{"compound": "Pd6CuBi intermetallic", "space_group": "P4/mmm", "system": "substitutional antimony impurity at the bismuth site, 1/4 substitution", "method": "r²SCAN", "lattice parameter a [Å]": 4.029, "unit-cell edge length c [Å]": 7.670, "average nearest-neighbor distance at the 12-coordinate dopant site [Å]": 2.823, "volumetric strain based on volume per atom [%]": -0.800}
{"compound": "magnesium scandium indium sulfide (MgScInS4)", "space_group": "Imma", "system": "substitutional chromium impurity at the scandium site, 1/4 substitution", "method": "HSE06", "lattice parameter a [Å]": 7.471, "unit cell dimension b [Å]": 7.525, "unit-cell edge length c [Å]": 10.65, "average nearest-neighbor distance at the 6-coordinate dopant site [Å]": 2.453, "volumetric strain based on volume per atom [%]": -1.778}
{"compound": "ZrPdBi", "space_group": "Pmma", "method": "r2SCAN+D3(BJ)", "lattice parameter a [Å]": 4.267, "unit cell dimension b [Å]": 3.240, "unit-cell edge length c [Å]": 10.33, "theoretical density [g/cm3]": 9.455, "mean nearest-neighbour distance [Å]": 2.759, "average bond length from Pd to its 9 closest atoms [Å]": 2.805}
{"compound": "Si2GeSn", "space_group": "Pmm2", "method": "PBEsol", "lattice parameter a [Å]": 4.022, "unit cell dimension b [Å]": 4.083, "unit-cell edge length c [Å]": 11.62}
{"compound": "lithium calcium ruthenium oxide (LiCa2RuO6)", "space_group": "P21/c", "method": "r²SCAN", "lattice parameter a [Å]": 5.328, "unit cell dimension b [Å]": 5.583, "unit-cell edge length c [Å]": 9.185}
{"compound": "MgHg3Zn2Te6", "space_group": "P3m1", "system": "Al substituting for Hg (site 1 of 3), 1 in 9", "method": "r²SCAN", "lattice parameter a [Å]": 4.527, "unit-cell edge length c [Å]": 22.18, "average nearest-neighbor distance at the 4-coordinate dopant site [Å]": 2.640, "volumetric strain based on volume per atom [%]": -0.129}
{"compound": "cadmium platinum rhodium oxide (CdPtRh2O6)", "space_group": "Cmmm", "system": "substitutional fluorine impurity at the oxygen site (2-fold site), 1/24 substitution", "method": "r²SCAN", "lattice parameter a [Å]": 7.177, "unit cell dimension b [Å]": 10.29, "unit-cell edge length c [Å]": 3.105, "average nearest-neighbor distance at the 2-coordinate dopant site [Å]": 2.076, "volumetric strain based on volume per atom [%]": 0.410}
{"compound": "K2HOBr", "space_group": "P21/m", "expt.": "a = 6.724, b = 4.272, c = 8.442 Å (single crystal, single-crystal X-ray diffraction, on the paper's own axes)", "method": "HSE06", "lattice parameter a [Å]": 6.819, "unit cell dimension b [Å]": 4.263, "unit-cell edge length c [Å]": 8.546, "theoretical density [g/cm3]": 2.463, "mean nearest-neighbour distance [Å]": 2.069, "conventional-cell β [°]": 108.1}
{"compound": "silver thiophosphate", "space_group": "Pmn21", "system": "substitutional calcium impurity at the silver site (site 2 of 2), 1/12 substitution", "method": "r²SCAN", "lattice parameter a [Å]": 7.740, "unit cell dimension b [Å]": 6.995, "unit-cell edge length c [Å]": 6.445, "average nearest-neighbor distance at the 4-coordinate dopant site [Å]": 2.753, "volumetric strain based on volume per atom [%]": 1.483}
{"compound": "Lu2Sn2O7", "space_group": "Fd-3m", "system": "Dy substituting for Lu, 1 in 8", "method": "PBEsol", "lattice parameter a [Å]": 10.30, "average nearest-neighbor distance at the 8-coordinate dopant site [Å]": 2.416, "volumetric strain based on volume per atom [%]": 0.371}
{"compound": "MgAl2O4 spinel", "space_group": "Fd-3m", "system": "Co substituting for Mg, 1 in 8", "method": "r²SCAN", "lattice parameter a [Å]": 8.086, "average nearest-neighbor distance at the 4-coordinate dopant site [Å]": 1.951, "volumetric strain based on volume per atom [%]": 0.043}
{"compound": "In5GaN4Sb2", "space_group": "Cm", "system": "substitutional arsenic impurity at the nitrogen site (site 3 of 4), doped with 25% arsenic", "method": "r²SCAN", "lattice parameter a [Å]": 14.83, "unit cell dimension b [Å]": 3.929, "unit-cell edge length c [Å]": 9.410, "average nearest-neighbor distance at the 4-coordinate dopant site [Å]": 2.589, "volumetric strain based on volume per atom [%]": 11.59}
{"compound": "cesium potassium sulfide (Cs3KS2)", "space_group": "P-4m2", "method": "r²SCAN", "lattice parameter a [Å]": 5.662, "unit-cell edge length c [Å]": 8.000}
{"compound": "zinc metasilicate ilmenite", "system": "substitutional tin impurity at the silicon site, doped with 25% tin", "method": "HSE06", "lattice parameter a [Å]": 4.898, "unit-cell edge length c [Å]": 13.87, "average nearest-neighbor distance at the 6-coordinate dopant site [Å]": 2.013, "volumetric strain based on volume per atom [%]": 7.022}
{"compound": "indium manganese bromide (InMnBr3)", "space_group": "Pnma", "expt.": "a = 9.431, b = 3.99, c = 15.353 Å (on the paper's own axes)", "method": "r²SCAN", "lattice parameter a [Å]": 9.623, "unit cell dimension b [Å]": 3.974, "unit-cell edge length c [Å]": 15.39}
{"compound": "CuHf2Bi3 intermetallic", "space_group": "P-4m2", "method": "r²SCAN", "lattice parameter a [Å]": 4.026, "unit-cell edge length c [Å]": 8.715}